cassiterite (tin(IV) oxide) by PBE0@PBE => calculated band gap 3.44 eV; vs measured: band gap 3.6 eV (tetragonal)
aluminium by PBE+D3(BJ) => calculated band gap 0.00 eV; vs measured: band gap 0 eV (a metal, no gap)
zinc-blende BP (F-43m), at 5 GPa by HSE06@PBE => calculated band gap 1.93 eV; vs measured: BP (F-43m) at ambient pressure: band gap 2.0 eV (300 K)
2H-SnS2 (P-3m1) by GW (G₀W₀@PBE) => calculated band gap 1.95 eV; vs measured: band gap 2.1 eV (berndtite)